Simulation summary

crystal  symmetry  system  method  volume [Å³ per atom]  lab value
TaAgZnIn  P4mm  -  DFT (LDA)  16.5  -
Ta2W2Ru  I4/mmm  -  vdW-DF2  17.4  -
γ-gallium selenide  -  -1% [1-100] uniaxial strain  r²SCAN+D3(BJ)  24.4  unstrained GaSe (P63/mmc): volume = 24.13 Å³/atom (diffraction)
MgLi2SnTe4  I-4  -  SevenNet-l3i5 (machine-learned potential)  33.7  -
CsSnCl2Br  Cm  -  PET-MAD-S 1.6 (machine-learned potential)  36.5  -
rhombohedral bismuth ferrite  -  -1% [0001] uniaxial strain  DFT-r2SCAN  12.4  unstrained BiFeO3 (R3c): volume = 12.48 Å³/atom (diffraction)
C2BiO3  C2/m  -0.8% biaxial strain in the (100) plane  MACE-MPA-0+D3(BJ) (machine-learned potential)  14.4  -
Hg2STe  P3m1  -  AM05  30.5  -
Rb2PdS2  Immm  -  r²SCAN+SOC  26.5  -
BaAgO4  P-1  -  LDA+U  14.8  -
NiAs-type barium oxide  P63/mmc  initial space group P63/mmc  rigid-ion Morse (force field)  20.9  -
β-Sn  I41/amd  -  DFT-r2SCAN  27.6  volume = 27.06 Å³/atom (298 K, diffraction)
digallium pentatelluride (Ga2Te5)  I4/m  +1.5% [100] uniaxial strain  DFT-r2SCAN  33.3  -
ZrRh3B  Pm-3m  -  DFT-HSE06  13.7  -
tantalum pentoxide (Ta2O5)  Pmmn  (001) biaxial strain, ε = +4.5%  SevenNet-l3i5+D3(BJ) (machine-learned potential)  15.2  unstrained Ta2O5 (Pmmm): volume = 12.73 Å³/atom (diffraction)
RhIr2Mg3  P4/mmm  -  MACE-MPA-0 (machine-learned potential)  15.4  -
HfHgCu4  F-43m  -  DFT-PBEsol  13.9  -
Mg2ZnCd2O5  Imm2  -  MS-PBEl  13.9  -
PbHg4Te3Se2  C2/m  -  PET-MAD-S 1.6 (machine-learned potential)  27.8  -
NbNi4Al5  P4/mmm  -  MACE-MPA-0 (machine-learned potential)  12.9  -
TiZrSnSe6  R3  -  BEEF-vdW  27.7  -
BaRuFeSe6  P312  -  DFT (LDA)  24.3  -
MgSc2In  Cmcm  -  DFT-HSE06  22.4  -
Heusler ZrRu2Sn  -  -  rev-vdW-DF2  17.0  -
WRu2Ir  Ama2  -  OFR2  14.1  -
ZrTiO4  Pc  -  PET-OMat-S (machine-learned potential)  11.2  -
LiRhIn2  Fm-3m  -  DFT (LDA)  16.1  -
Ni2Al  Cmc21  at 2.5 GPa  EAM (force field)  11.4  -
PdSnSeS2  C2/m  -  rVV10  25.1  -
scandium oxide (Sc2O3)  R-3  -  rigid-ion Morse (force field)  12.4  Sc2O3 (Ia-3): volume = 11.80 Å³/atom (diffraction)
TaV2Ga  P4/mmm  -  r²SCAN+rVV10  14.7  -
W2IrPt  Pmm2  -  vdW-DF-cx  14.9  -